InGa2As3 (P63mc) was studied in GFN1-xTB (tight binding), where its volume equals 25 Å³ per atom.
ScAgO2 (P63/mmc) (+0.5% biaxial strain in the (0001) plane) was studied in PBEsol, where its lattice constant a equals 3.205 Å, its lattice constant c equals 12.27 Å, its density equals 5.625 g/cm³, its mean distance to the nearest neighbour equals 2.069 Å, its shortest distance from O to its first shell of neighbours equals 2.056 Å and its longest distance from O to its first shell of neighbours equals 2.108 Å.
Within HSE06+D3(BJ), InAt3 (C2/m, No. 12) is found to have a calculated band gap of 1.4 eV.
Within HSE06, ScBa2TaO6 (Amm2) (on the lattice of ScPb2TaO6) is found to have a calculated band gap of 3.0 eV. In experiments on unstrained ScBa2TaO6 (Fm-3m), the band gap is 4.66 eV (powder, diffuse reflectance).
Within r2SCAN, PdPtGe2S4Se2 (Cm, No. 8) is found to have a calculated band gap of 1.3 eV.
Within HSE06, Na2AgAuSe2 (P-6m2, No. 187) (constrained to the Na2AgAuTe2 lattice) (remark: without LO-TO splitting) is found to have a highest zone-center phonon frequency of 151 cm⁻¹.
Within AM05, Pb4ZnS3Se2 (R3m) (on the lattice of Pb4CdS3Se2) is found to have a calculated smallest direct gap of 0.604 eV.
SbAsSSe2 (C2/m, No. 12) was studied in r²SCAN+rVV10+SOC (remark: doubtful: the gap is so narrow that the bands may be crossed or inverted), where its calculated band gap equals 0.0 eV.
SrYCd4 (I-4m2, No. 119) was studied in r²SCAN+SOC, where its density of states within about 0.2 eV of the Fermi level equals 0.718 states/eV per atom.
Within r2SCAN, Ta4CN3 (Pmm2, No. 25) is found to have a volume of 11 Å³ per atom.
Mg2La2Ag3AuGa2 (C2, No. 5) was studied in r²SCAN+SOC, where its density of states within about 0.2 eV of the Fermi level equals 0.622 states/eV per atom.
Within PBEsol, KNa3S2 (P-4m2) is found to have a volume of 26 Å³ per atom.
Within WC, RhScAl2S6 (R-3) is found to have a volume of 18 Å³ per atom.
tetragonal barium molybdate (-0.75% isotropic strain within the (001) plane) was studied in r2SCAN, where its strain normal to the (001) plane equals 0.801 %.
InGa2Al3As4Sb2 (Cm, No. 8) (-3% uniaxial deformation along [100]) was studied in HISS, where its calculated smallest direct gap equals 1.118 eV, its energy relative to the unstrained cell equals 7.733 meV/atom and its uniaxial stress, positive in tension equals -3.230 GPa.
Within HSE06, SrCa5Te6 (C2/m, No. 12) (remark: without LO-TO splitting) is found to have a highest zone-center phonon frequency of 214 cm⁻¹.
Mg2Zn3S3Te2 (R3m) (+1% uniaxial strain along [1-100]) was studied in HSE06, where its mean transverse strain equals -0.300 %.
Within LDA, half-Heusler TiIrAs (+0.5% isotropic strain within the (001) plane) is found to have an energy relative to the unstrained cell of 0.411 meV/atom and a mean in-plane stress, positive in tension of 1.092 GPa.
Within PBEsol, ScGe2SbSe2S3 (Cm, No. 8) (remark: doubtful) is found to have a mean electronic relative permittivity of 21.66 and a long-wavelength refractive index (mean over directions) of 4.654.
Within r2SCAN, iron monoaluminide (Imma, No. 74) (at 6 GPa) (remark: doubtful: the cells may differ in a second way, such as a distortion that only some of them made, so their differences needn't come from the stated change) is found to have a net magnetic moment of 1.0 μB per atom.
Within PBEsol, TiCoCuAl (Pmmm, No. 47) (remark: without LO-TO splitting) is found to have a highest zone-center phonon frequency of 351 cm⁻¹.
Lu2PbI2 (R-3m, No. 166) (-0.75% isotropic strain within the (0001) plane) was studied in HSE06+D3(BJ), where its volume equals 32 Å³ per atom.
KNaLi2Be4Sb2P2 (Cm, No. 8) was studied in HSE06 (remark: doubtful: it includes the strain energy of another functional's geometry), where its energy of mixing from KNaLi2Be4P4 and KNaLi2Be4Sb4 in the C2/m structure equals 29.67 meV/atom.
InGeTe2 (R-3m, No. 166) (+3% equibiaxial strain in (0001), other strain components zero) was studied in PET-OMAD-S (machine-learned potential), where its energy relative to the unstrained cell equals 15.55 meV/atom and its mean in-plane stress, positive in tension equals 2.857 GPa.